Simulation summary

Crystal & Symmetry & Case & Method & Remark & Result & measured \\
\hline
BiSnSbTe₄ & - & 2D sheet, +2% uniaxial strain in its plane, at right angles to a shortest lattice vector & GGA-PBEsol & - & electron effective mass 0.11 m0 & - \\
CdO & Fm-3m & - & GGA-PBE & - & cell volume per atom 13.7 Å3/atom & volume = 12.94 Å³/atom (diffraction) \\
Li2ClI & P3m1 & - & PET-MAD-S 1.6 (machine-learned potential) & - & E_form -1.77 eV atom⁻¹ & - \\
Ti₃NbSi₄ & Pmmm & +2.4% biaxial strain in the (001) plane & GGA-PBEsol & - & cell volume per atom 14.8 Å3/atom & - \\
Ag₃W₄ & Fmm2 & -4.5% uniaxial strain along [001], other dimensions held & GGA-PBE & - & density of states within about 0.2 eV of the Fermi energy 0.589 states/eV per atom; total energy per atom referenced to zero strain 32.51 meV/atom; σ_uniaxial (tensile > 0) -14.79 GPa & - \\
Al₃YO₆ & R3 & +2.4% uniaxial strain along [0001], other dimensions held & HSE06@PBE & - & computed lowest direct bandgap 6.972 eV & - \\
TiY₂O₅ & Cmcm & - & GGA-PBEsol & - & computed electronic band gap 3.16 eV & - \\
Sn₂Fe₃La & P6/mmm & +1.6% biaxial strain in the (0001) plane & WC & - & density of states within about 0.2 eV of the Fermi energy 0.892 states/eV per atom; spin polarisation of the electronic states near the Fermi level -17.06 %; highest spin magnetic moment among all atomic sites 2.340 μB; total energy per atom referenced to zero strain 6.044 meV/atom; ⟨σ∥⟩ (tension positive) 2.976 GPa & - \\
InCu₃ & P-3m1 & at 6 GPa & LDA & doubtful & density of states within about 0.2 eV of the Fermi energy 0.295 states/eV per atom & - \\
HgSrBr₃ & R3c & - & vdW-DF-C09 & - & cell volume per atom 33.9 Å3/atom & - \\
Sn₂PbBaO₆ & I4mm & on the lattice of BaPbTi2O6 & GGA-PBEsol & - & mean distance to the closest neighbouring atom 2.120 Å; mean bond length between the Sn site and its 5 nearest neighbours 1.979 Å & - \\
NbAs & I4₁md & +3% uniaxial strain along [100] & r²SCAN & without LO-TO splitting & top zone-centre optical mode 263 1/cm & NbAs (I41md): highest zone-centre phonon = 268 cm⁻¹ (at room temperature, by Raman spectroscopy, on a single crystal) \\
HgSr₂B₂O₆ & R-3m & -1% biaxial strain in the (0001) plane & r²SCAN & - & computed lowest direct bandgap 1.887 eV & - \\
dhcp Pd & - & - & EAM (force field) & - & bulk modulus B0 194 GPa & Pd (fcc, Fm-3m): bulk modulus = 187 GPa (298 K, annealed) \\
GaSb & R-3m & - & LAK & - & density of states within about 0.2 eV of the Fermi energy 0.470 states/eV per atom; mean magnitude of the group velocity on the Fermi surface 13.99 10⁵ m/s & - \\
PbSi₃C₂Ge₂ & P3m1 & - & rev-vdW-DF2 & - & E_form 0.21 eV atom⁻¹ & - \\
Cd₂SbVAs₄ & Pmm2 & - & revTPSS & - & E_form 0.13 eV atom⁻¹ & - \\
Al & Fm-3m & - & SCAN & - & cell volume per atom 16.1 Å3/atom & volume = 16.41 Å³/atom (diffraction) \\
GeS & - & sheet & LDA & - & computed electronic band gap 1.28 eV & - \\
Al₂CuAg & Pmm2 & +4.5% uniaxial strain along [001], other dimensions held & r²SCAN & - & density of states within about 0.2 eV of the Fermi energy 0.249 states/eV per atom; mean magnitude of the group velocity on the Fermi surface 8.513 10⁵ m/s; σ_uniaxial (tensile > 0) 5.850 GPa & - \\
Al₂In₄Sb₃As₃ & Pmm2 & - & GGA-PBEsol & - & E_form -0.15 eV atom⁻¹ & - \\
MnCl₂ & C2/m & - & r²SCAN & - & net magnetic moment μ 0.00 Bohr magnetons per atom & - \\
SnTiPb₂O₆ & Pmm2 & - & MACE-MPA-0 (machine-learned potential) & - & E_form -1.98 eV atom⁻¹ & - \\
CrWS₂Se₂ & P3m1 & - & LDA & doubtful: it includes the strain energy of another functional's geometry & E_form -0.73 eV atom⁻¹ & - \\